compound & space group & system & method & computed widest gap in the density of states around E$_F$ [eV] & computed energy gap between occupied and unoccupied states [eV] & experiment \\
\hline
Na$_3$BiO$_4$ & P2/c & neutral point defect Va$_{O}$ (4-fold site), supercell size: 32 atoms & PBEsol & 0.972 & 0.534 & undoped Na3BiO4 (monoclinic, P2/c): band gap 2.61 eV (powder) \\
SnGeO4 & Pnc2 & neutral O vacancy (next to 2 Ge and 1 Sn), 24-atom cell & PBE+D3 & 1.172 & 1.172 & - \\
Li$_6$GeMoO$_8$ & P2 & point defect F$_{O}$ (next to 5 Li and 1 Mo), with 6.25% fluorine & PBE & 1.576 & 0.643 & - \\
ordered Sc$_{0.75}$In$_{0.25}$N & Pm-3m & neutral point defect Va$_{N}$ (next to 6 Sc), supercell size: 32 atoms & PBE & 0.229 & 0.000 & - \\